Formula & Space group & Method & Volume [Å³/atom] & lab value \\
\hline
tetragonal SrZnCl₄ & #88 & r2SCAN+rVV10 & 24.9 & - \\
cubic CoNi₃Si₈ & #221 & r²SCAN & 12.8 & - \\
trigonal Ag₂MnF₆ & #147 & r2SCAN+U & 13.1 & - \\
hexagonal NbAu₂ & #191 & r²SCAN & 17.2 & volume 16.89 Å³/atom (diffraction) \\
orthorhombic PrFeO₃ & - & r2SCAN+U & 12.1 & volume 11.90 Å³/atom (diffraction) \\
cubic LaMn₃Rh₄O₁₂ & #204 & r2SCAN+U & 10.7 & - \\
tetragonal MgGa₂Te₄ & #82 & r2SCAN+rVV10 & 31.9 & - \\
BaSrZnP2 & Cmc21 & r2SCAN+rVV10 & 26.5 & - \\